Computed values

HSE06@PBE predicts that magnesium zinc oxide (MgZnO2) (P-4m2) (+2.4% biaxial strain in the (100) plane) has a computed band gap of 3.4 eV. When MgZnO2 (alloy, P63mc) is measured, the band gap is 4.5 eV (film).

PBE0@PBE predicts that K2SnO3 (potassium metastannate) (Pnma) has a computed band gap of 4.7 eV.